At the r²SCAN level, Sc3CoAl3Sn2 (P-62m) shows an electric field gradient (EFG) Vzz at scandium nuclei of -0.96 ×10²¹ V/m², an EFG asymmetry (Sc) of 0.41, a modulus of the scandium nuclear quadrupole coupling e²Qq/h of 5.09 MHz, a highest zero-field quadrupole resonance frequency of the Sc nuclei of 1.07 MHz, an electric field gradient (EFG) Vzz at cobalt nuclei of 2.83 ×10²¹ V/m² and an EFG asymmetry (Co) of 0.00.
At the r²SCAN level, SrSnO₃ (Cmcm) shows an electric field gradient (EFG) Vzz at strontium nuclei of 6.04 ×10²¹ V/m², an EFG asymmetry (Sr) of 0.49, a modulus of the strontium nuclear quadrupole coupling e²Qq/h of 44.6 MHz, a highest zero-field quadrupole resonance frequency of the Sr nuclei of 7.28 MHz, an electric field gradient (EFG) Vzz at tin nuclei of 6.77 ×10²¹ V/m² and an EFG asymmetry (Sn) of 0.42. In the lab, SrSnO3 (Pnma) shows a field gradient asymmetry of 0.73 (for Sr, by nuclear magnetic resonance) and a quadrupole coupling of 31.6 MHz (for Sr, for ⁸⁷Sr, by nuclear magnetic resonance).